DFT (PBEsol) gives a neutral Ru monovacancy (V_Ru) (site 2 of 2) in TiRu₂NbO₈ (Cmm2) (calculated in a cell of 24 atoms) a mean outward displacement of first-shell atoms from the defect site of 0.114 Å and a maximum displacement of a host atom from its unrelaxed position of 0.310 Å.
DFT (PBE) predicts that the zincblende CuCl (110) surface (F4̄3m) (11.5 Å thick film) (remark: doubtful: the cells may differ in a second way, such as a distortion that only some of them made, so their differences needn't come from the stated change) has an E_surf of -0.17 J/m^2.
vdW-DF predicts that the PtPdSi₂ (010) surface (Pmn2₁) (11.1 Å thick film) has a N(E) within ~0.2 eV of E_F of 0.362 states/eV per atom.
Experiment gives In0.5Ga0.5N (alloy, wurtzite, P63mc) a band gap of 1.75 eV (film, 295 K, optical absorption). HSE06@PBE gives the ordered In₀.₅Ga₀.₅N (100) surface (Pmn2₁) (6.7 Å thick film) a calculated band-gap energy of 1.92 eV.
DFT (r2SCAN) gives the (100) surface of CdHgS2 (Pca21) (10.8 Å film) a valence band maximum below the vacuum level of 6.02 eV.
DFT (PBE) gives a neutral Li interstitial (Liᵢ) in CsRbZrCl₆ (F4̄3m) (calculated in a cell of 36 atoms) a total spin moment m_s of the cell of 1 μ_B and a largest local spin magnetic moment μ_spin of 0.195 μ_B.
PBEsol+D3(BJ) gives a 2D sheet of Sn₃S₅Se (R3) (2 layers thick) a calculated smallest valence-to-conduction band gap at the same k-point of 1.290 eV.
DFT (PBE) gives the theta-Al₂Cu (101) surface (I4/mcm) (7.6 Å thick film) a work function Φ of 4.44 eV.
hybrid DFT (HSE06) predicts that CuAg2TeS3I (Cm) has a calculated band-gap energy of 1.76 eV.
RPBE predicts that the B19 TiAu (110) surface (3.6 Å thick film) has a N(E) within ~0.2 eV of E_F of 1.000 states/eV per atom, a spin polarization ratio near the Fermi energy of 40.50 % and a largest local spin magnetic moment μ_spin of 1.018 μ_B.
vdW-DF-cx gives a sheet of Ge2SSe (P21/m) (2 layers) an E_vac − E_CBM of 3.66 eV.
DFT (PBE) predicts that a Hf-for-Zr substitution (Hf_Zr) in ordered Ba₀.₅Sr₀.₅Zr₀.₅Ti₀.₅O₃ (I4̄) (site fraction 1/4) has a calculated maximum gap around the Fermi energy of 2.607 eV and a calculated gap between the highest occupied and lowest unoccupied levels of 2.607 eV.
DFT (PBE) predicts that the TiS (112̄0) surface (P6̄m2) (11.4 Å thick film) has an average nearest-neighbor distance ⟨d_NN⟩ of 2.446 Å, a film thickness measured between the outermost atomic centers of 10.19 Å and a shortest nearest-neighbor distance of 2.398 Å.
rev-vdW-DF2 gives a 2D sheet of MnFeP₂S₆ (C2) (1-layer-thick film) a net spin moment of 0.81 μ_B/atom.
DFT (PBE) predicts that the ordered Sn₀.₅Ge₀.₅O₂ (100) surface (I4̄m2) (5.9 Å thick film) has an E_surf of 0.75 J/m^2.
DFT (PBEsol) gives Cu₂AgSn (Fm3̄m) a N(E) within ~0.4 eV of E_F of 0.215 states/eV per atom.